- ScAlSi2 [P-3m1]: r2SCAN minimum optical phonon frequency ω_min at the Γ point (imaginary modes negative) 113.1 1/cm
- orthorhombic CBrF3 [Cmc2_1, orthorhombic]: LDA (remark: doubtful: it includes the strain energy of another functional's geometry) formation enthalpy -1.5 eV per atom
- triclinic C6H3I2NO3 [P-1, triclinic]: rVV10 mean atomic volume 14 Å3/atom; vs experiment: volume 14.42 Å³/atom (120 K, diffraction)
- monoclinic HfZn3AlGa2 [C2/c, monoclinic]: vdW-DF (remark: doubtful: it includes the strain energy of another functional's geometry) formation enthalpy -0.2 eV per atom
- monoclinic Ta2Nb4FeIr [Pm, monoclinic], on the lattice of Ta2V4FeIr: PBEsol density of states within about 0.2 eV of the Fermi energy 0.703 states/eV per atom
- alpha-KrF2, at 2 GPa: rev-vdW-DF2 mean atomic volume 17 Å3/atom
- VW3Se6Te2 [P-6m2]: r2SCAN+D3(BJ)+SOC magnetization M 0.1 μ_B/atom
- triclinic GaB4As3PSb [P1, triclinic], at 6 GPa: BLYP+D3(BJ) (remark: doubtful) average electron effective mass 0.31 m0